First-principles data

MgB2GeO6 in R-3, at 8 GPa; DFT (r2SCAN); cell volume per atom 8 Å³ per atom
TiNBr in R-3m; SCAN+rVV10; cell volume per atom 16 Å³ per atom [experimental value: TiNBr (Pmmn): volume 18.26 Å³/atom (diffraction)]
Co5NiMoTi in Pmm2; PET-OMat-S (machine-learned potential); cell volume per atom 12 Å³ per atom
SrZnIn in C2/m; DFT-PBEsol; cell volume per atom 26 Å³ per atom